Simulation summary

r2SCAN meta-GGA run on (11-20)-oriented WAlN2 surface (P3m1), slab thickness = 4.5 Å finished: ionization potential = 3.54 eV
HISS run on (110)-oriented BaScAuS3 surface (Cmcm), slab thickness = 3.8 Å finished: ionization potential = 5.81 eV
WC run on (100)-oriented HPN2 surface (P212121), slab thickness = 9.3 Å finished: ionization potential = 5.92 eV
HSE06 hybrid DFT run on (001)-oriented Bi2O2S surface (Pnnm), slab thickness = 5.7 Å finished: ionization potential = 5.43 eV
DFT-LDA run on (010)-oriented Zn3Se2Te surface (Cc), slab thickness = 18.4 Å finished: ionization potential = 5.51 eV
r2SCAN meta-GGA run on YScN2 (C2/m), (010) surface, 9.9 Å film finished: ionization potential = 3.23 eV
DFT-LDA run on Ag2SnS2Te (Cmc21), (100) surface, 18.4 Å film finished: ionization potential = 5.41 eV
DFT (PBEsol) run on HfGeO4 (P21212), (001) surface, 11.0 Å film finished: ionization potential = 4.16 eV
TASK run on Cd2HgSSe2 (P3m1), (11-20) surface, 4.3 Å film finished: ionization potential = 5.87 eV
PBEsol+D3(BJ) run on Sb6S3Se2Te4 (Cm), 2D form, 1-layer (remark: doubtful) finished: ionization potential = 4.91 eV
r2SCAN+D3(BJ) run on ZrSe2 (R-3m), sheet, 4 layers finished: ionization potential = 5.94 eV; vs experimental value: ZrSe2 (P-3m1): ionisation energy 6.12 eV (single crystal, (001) face, photoemission)
HSE06 hybrid DFT run on CdSn4Te5 (I4/mmm), (100) surface, 8.8 Å film finished: ionization potential = 4.77 eV
r2SCAN meta-GGA run on (100)-oriented Na3Tl2Br5 surface (C2/m), slab thickness = 6.3 Å finished: ionization potential = 6.36 eV
vdW-DF-C09 run on (001)-oriented CaBi2O4 surface (C2/m), slab thickness = 12.2 Å finished: ionization potential = 5.65 eV
r2SCAN meta-GGA run on (010)-oriented Sc4STe5 surface (C2/m), slab thickness = 7.8 Å finished: ionization potential = 4.91 eV
DFT-LDA run on ReTe2, neutral point defect V_Te (site 1 of 4) in a sheet, supercell of 36 atoms (remark: doubtful) finished: ionization potential = 4.49 eV